Calculated properties

InSe (indium(II) selenide), two-dimensional crystal; SCAN; theoretical lowest direct bandgap 1.747 eV
tetragonal GaAlN<sub>2</sub> (space group P4/mmm, #123); HSE03; theoretical lowest direct bandgap 3.376 eV
Li4Cl3Br (space group Cmmm), -2% uniaxial strain along [100]; revPBE; theoretical lowest direct bandgap 5.472 eV
rock-salt magnesia; HSE06@PBE; theoretical lowest direct bandgap 6.516 eV [experiment: band gap = 7.83 eV (rock salt)]
SnSb2Te4, sheet, +3% biaxial strain in its plane; revPBE+D3; electron affinity (EA) 4.37 eV
rhombohedral Mn<sub>3</sub>Fe<sub>8</sub>Co (space group R32, #155), -1.5% uniaxial strain along [1-100]; PET-OMat-S (machine-learned potential); strain-induced change in total energy 2.607 meV/atom; σ (uniaxial, tension positive) -5.524 GPa
KHgCO3F (space group P-6m2); r²SCAN (remark: doubtful); theoretical lowest direct bandgap 0.874 eV
PtSiCSn (space group P3m1); rev-vdW-DF2; a-axis length 3.265 Å; c-axis lattice parameter 14.09 Å; mass density 9.037 g/cm^3; mean NN distance 2.139 Å; minimum first-shell coordination distance d<sub>min</sub> of Sn 2.153 Å; distance from Sn to its farthest first-shell neighbor 2.220 Å
orthorhombic Ta<sub>2</sub>NbN<sub>3</sub> (space group Pmc2<sub>1</sub>, #26); PET-OMat-S (machine-learned potential); heat of formation -1.14 eV per atom
monoclinic In<sub>2</sub>GaAl<sub>3</sub>N<sub>6</sub> (space group Cm, #8), +0.75% biaxial strain in the (001) plane; GGA-PBE; a-axis length 12.21 Å; length of lattice vector b 3.298 Å; c-axis lattice parameter 7.762 Å; mass density 5.104 g/cm^3; mean NN distance 1.959 Å; minimum first-shell coordination distance d<sub>min</sub> of In 2.120 Å
tetragonal lead titanium oxide (space group P4mm, #99), -3.6% biaxial strain in the (110) plane; vdW-DF-cx (remark: doubtful: it includes the strain energy of another functional's geometry); strain-induced change in total energy -1.200 meV/atom
tetragonal BaTiO3 (space group P4mm), -1.2% biaxial strain in the (110) plane; rigid-ion Morse (force field) (remark: doubtful); strain-induced change in total energy 4.090 meV/atom; average in-plane normal stress (+ tensile, − compressive) -4.344 GPa